Simulation summary

Within PBEsol, the (100) surface plane of orthorhombic Si2 Ti1 Zr1 (Pmn21) (5.5 Å thick) is found to have an E_vac − EF of 3.9 eV.

In the lab, Te (P3121) shows a work function of 4.7 eV (contact potential). The (0001) surface of trigonal Te (P3121) (17.9 Å film) was studied in PBEsol+SOC, where its E_vac − EF equals 5.1 eV.

The (111) surface plane of cubic Pb3 Y1 (Pm-3m) (8.5 Å thick) was studied in r2SCAN, where its E_vac − EF equals 3.8 eV.

Within PBE, the (11-20) surface of CoTe (P63/mmc) (5.9 Å film) is found to have an E_vac − EF of 4.6 eV.

Within vdW-DF-cx, the (110) surface plane of zinc blende GaBi (11.2 Å thick) is found to have an E_vac − EF of 4.0 eV.

When TaB (Cmcm) is measured, the work function is 2.9 eV. The (001) surface plane of CrB-type TaB (4.7 Å thick) was studied in WC, where its E_vac − EF equals 4.0 eV.

The (001) surface of MoCrSi2 (P21) (9.4 Å film) was studied in LDA, where its E_vac − EF equals 4.1 eV.

Within PBEsol, the (0001) surface plane of trigonal Ge1 Si1 W1 (P3212) (8.9 Å thick) is found to have an E_vac − EF of 4.4 eV.

A (110)-cut slab of Si2 W1 (film thickness ~11 Å) was studied in SCAN, where its E_vac − EF equals 4.3 eV.

Within PBEsol, the (001) surface of SnGeSi (C2/m) (16.0 Å film, hydrogen-capped) is found to have an E_vac − EF of 4.1 eV.

Within r2SCAN, the (10-10) surface of Mo3CrN4 (P-3m1) (12.3 Å film) (remark: doubtful) is found to have an E_vac − EF of 4.8 eV.

The (100) surface plane of orthorhombic Ge1 Ni2 Si1 Ti2 (Pmn21) (7.3 Å thick) was studied in PBEsol, where its E_vac − EF equals 4.5 eV.

Within PBE, the (010) surface of HfNbAl6 (C2/m) (3.9 Å film) is found to have an E_vac − EF of 4.2 eV.

The (010) surface of Ta2NbCN2 (Amm2) (13.7 Å film) was studied in LDA, where its E_vac − EF equals 4.7 eV.

The (010) surface plane of orthorhombic Ge1 Sn1 (Imm2) (21.5 Å slab, dangling bonds saturated with H) was studied in PBE, where its E_vac − EF equals 4.5 eV.

A (110)-cut slab of Al1 As1 (~14 Å thick, outermost As replaced by N) was studied in PBEsol, where its E_vac − EF equals 4.7 eV.

A sheet of Pt4O4SeS3 (P3m1) (2 layers) was studied in PBE (remark: doubtful), where its E_vac − EF equals 4.3 eV.

Within PBEsol, the (010) surface plane of orthorhombic Ca1 Sn1 (Cmcm) (22.6 Å thick) is found to have an E_vac − EF of 2.6 eV.

As measured, PdSe2 (puckered pentagonal layered, Pbca) has a work function of 4.88 eV (film, 20 layers, Kelvin probe force microscopy). Within revPBE, the (010) surface plane of pyrite PdSe2 (6.3 Å thick) is found to have an E_vac − EF of 4.8 eV.

The (11-20) surface plane of rhombohedral Al1 Ga1 Sb2 (R3m) (6.5 Å thick) was studied in PBEsol, where its E_vac − EF equals 4.8 eV.

The (100) surface of SrAg2As2 (P4/nmm) (11.0 Å film) was studied in revPBE+D3(BJ), where its E_vac − EF equals 4.0 eV.

Within rev-vdW-DF2, a freestanding sheet of rhombohedral Mo1 S1 Te1 (R3m) (4 ML) (remark: doubtful) is found to have an E_vac − EF of 6.1 eV.

The (11-20) surface plane of rhombohedral C2 Si1 Ta1 (R3m) (9.6 Å thick) was studied in rev-vdW-DF2, where its E_vac − EF equals 4.3 eV.

Within PBE, the (11-20) surface plane of rhombohedral C2 Ta1 Ti1 (R-3m) (4.6 Å thick) is found to have an E_vac − EF of 3.6 eV.

Within PBE, the (101) surface plane of tetragonal Fe2 Gd1 Sb2 (I4/mmm) (3.8 Å thick) is found to have an E_vac − EF of 4.3 eV.

Experiment gives N1 W1 (phase not stated) a work function of 5 eV (capacitor top electrode material). Within PBEsol, the (10-10) surface plane of hexagonal N1 W1 (P63/mmc) (7.3 Å thick) is found to have an E_vac − EF of 4.8 eV.

The (11-20) surface plane of rhombohedral Bi1 Pt2 Sb1 Y2 (R3m) (9.4 Å thick) was studied in PBE, where its E_vac − EF equals 3.6 eV.

Within PBEsol, a (0001)-cut slab of Sb (~11 Å thick, outermost Sb replaced by As) is found to have an E_vac − EF of 5.0 eV.

The (10-10) surface plane of trigonal C1 Hf3 N2 (P-3m1) (8.3 Å thick) was studied in LDA, where its E_vac − EF equals 4.1 eV.

The (010) surface plane of orthorhombic Mo1 Nb1 Si8 W2 (Cmmm) (4.0 Å thick) was studied in PBEsol, where its E_vac − EF equals 4.5 eV.

Within PBE, the (001) surface plane of orthorhombic MnP (Pnma) (8.8 Å thick) is found to have an E_vac − EF of 4.9 eV.

A freestanding sheet of monoclinic Br1 C2 I1 Y2 (Cm) (1-layer-thick film) was studied in LDA (remark: doubtful), where its E_vac − EF equals 4.8 eV.